Computed values

According to PET-OMat-S (machine-learned potential), cubic ErNi₄Ag in F4̄3m (under biaxial strain of -1.5% in the (001) plane) has a volume of 14 Å³ per atom.
According to RPBE, Sr2GaSbO6 in Fm-3m has a theoretical band gap of 1.2 eV. Experimentally, Sr2GaSbO6 (I4/m) has a band gap of 3.52 eV (powder, 295 K, diffuse reflectance).
According to HSE03, tetragonal MgSr₂TeO₆ in P4/mmm (pressurized to 2 GPa) has a theoretical band gap of 0.2 eV.
At the DFT-LDA level, rhombohedral MgZnTe₂ in R3̄m shows a density of states within about 0.2 eV of the Fermi level of 0.311 states/eV per atom and a mean Fermi velocity of 4.617 10⁵ m/s.
According to PET-MAD-S 1.6+D3(BJ) (machine-learned potential), tetragonal CaH₂ in P4₂/mnm (pressurized to 16 GPa) has a volume of 11 Å³ per atom. In the lab, CaH2 (Pnma) at ambient pressure shows a volume of 11.98 Å³/atom (diffraction).
According to GGA-PBE, HgZnTe2 in P-4m2 (on the lattice of CdZnTe2) has a mean distance to the nearest neighbour of 2.733 Å and a mean distance from the Hg site to its 4 nearest neighbours of 2.854 Å.
According to GGA-PBEsol, tetragonal Rb₃CrBr₆ in I4/mmm has a theoretical band gap of 1.3 eV.
At the rSCAN level, fct CoPt (FM ordering) shows a density of states within about 0.4 eV of the Fermi level of 0.855 states/eV per atom, a spin polarisation near the Fermi level of -63.57 % and a largest spin moment on one atom of 2.114 μB. In the lab, CoPt (P4/mmm) shows an ordered moment of 1.7 μB (for Co, on a powder).
According to GGA-PBEsol, D022 TiAl3 in I4/mmm (+1.5% biaxial strain in the (001) plane) has a density of states within about 0.2 eV of the Fermi level of 0.482 states/eV per atom, a mean Fermi velocity of 4.283 10⁵ m/s, an energy relative to the unstrained cell of 5.190 meV/atom and a mean in-plane stress, positive in tension of 3.814 GPa.
According to GGA-PBEsol, orthorhombic Cu₆SnGe in Pmm2 has a formation energy of 0.0 eV per atom.
According to GGA-PBEsol, orthorhombic BaSrTi₂O₆ in Pmm2 (pressurized to 9 GPa) has a lattice constant a of 3.877 Å, a lattice constant b of 7.748 Å, a lattice constant c of 3.877 Å, a density of 5.942 g/cm³, a mean distance to the nearest neighbour of 2.087 Å and a shortest distance from Ba to its first shell of neighbours of 2.740 Å.
At the GGA-PBEsol level, SrCaHf2O6 in I-42m (remark: doubtful: it includes the strain energy of another functional's geometry) shows a formation energy of -3.6 eV per atom.
At the GGA-PBEsol level, bcc Ta shows an elastic constant C44 of 79.58 GPa. As measured, it has a C44 of 82.6 GPa (single crystal).
According to GGA-PBEsol, tetragonal Bi₂ScAlO₆ in P4/mmm has a hole mass (harmonic mean over directions) of 1.563 m_e.
At the GGA-PBE level, orthorhombic Ta₃Mo₂C₅ in Immm (under biaxial strain of +2% in the (100) plane) shows a density of states within about 0.2 eV of the Fermi level of 0.459 states/eV per atom, an energy relative to the unstrained cell of 17.45 meV/atom and a mean in-plane stress, positive in tension of 12.34 GPa.
At the r2SCAN meta-GGA level, orthorhombic La₂TiO₅ shows a mean electron effective mass of 2.18 electron masses.
At the WC level, rhombohedral Ta₂WCo₉ in R3m (-0.75% uniaxial deformation along [0001]) shows a density of states within about 0.4 eV of the Fermi level of 0.943 states/eV per atom.
At the HSEsol level, trigonal InGaN₂ in P3m1 (pressurized to 2 GPa) shows a theoretical smallest direct gap of 1.293 eV. In the lab, In0.5Ga0.5N (alloy, wurtzite, P63mc) shows a band gap of 1.75 eV (film, 295 K, optical absorption).
According to DFT-LDA, CaTaNb2O6 in Amm2 has a volume of 12 Å³ per atom.
According to PET-MAD-S 1.6 (machine-learned potential), a two-dimensional structure of GeIn₂Te₄ has a mean in-plane Young's modulus of the sheet of 49.80 N/m.
At the GGA-PBEsol level, monoclinic ZrPt₃Si₄ in Pm (under biaxial strain of -3% in the (001) plane) shows a volume of 16 Å³ per atom.
According to vdW-DF-C09, orthorhombic SnBr₂ in Pnma has a volume of 29 Å³ per atom.
According to HSE06@PBE, hexagonal SiC in P6₃/mmc has a theoretical band gap of 1.4 eV. In experiments on SiC (4H, P63mc), the band gap is 3.26 eV (indirect).
At the r2SCAN meta-GGA level, monoclinic In₂Ga₂AlP₅ in C2 (C2 ordered phase) shows a volume of 22 Å³ per atom.
At the DFT-LDA level, a sheet of CoCrCl6 shows an ionization potential of 6.4 eV.
At the HSE06 hybrid DFT level, CdCl2-type CoCl₂ (-0.8% uniaxial deformation along [112̄0]) shows a largest spin moment on one atom of 2.687 μB. As measured, unstrained CoCl2 (rhombohedral, R-3m) has an ordered moment of 3.1 μB (for Co, neutron diffraction).
According to MACE-MPA-0 (machine-learned potential), tetragonal Hf₃NbO₈ in P4/mmm has a bulk modulus of 265 GPa.
According to MACE-MPA-0 (machine-learned potential), trigonal NbCrCN in P3m1 has a bulk modulus of 249 GPa.
According to GGA-PBEsol, B20 RuSi (under biaxial strain of +1.5% in the (001) plane) has a density of 8.197 g/cm³, a mean distance to the nearest neighbour of 2.385 Å, a shortest distance from Ru to its first shell of neighbours of 2.385 Å, a longest distance from Ru to its first shell of neighbours of 2.897 Å and a strain normal to the (001) plane of -1.504 %. Experimentally, unstrained RuSi (FeSi type, P213) has a density of 8.25 g/cm³.
At the GGA-PBEsol level, orthorhombic Fe₃PtB₄ in Imm2 (in the Fe₃NiB₄ lattice) shows a net magnetic moment of 0.4 μB per atom.
According to PET-OMat-S (machine-learned potential), C49-TiSi₂ (under biaxial strain of +0.75% in the (001) plane) has a volume of 15 Å³ per atom. As measured, unstrained TiSi2 (Fddd) has a volume of 14.14 Å³/atom (diffraction).
According to GGA-PBE, orthorhombic CdSnTe₂ in Cmmm (+4.5% shear deformation between [010] and [001]) has a mean distance to the nearest neighbour of 3.083 Å, a shortest distance from Cd to its first shell of neighbours of 3.040 Å and a longest distance from Cd to its first shell of neighbours of 3.125 Å.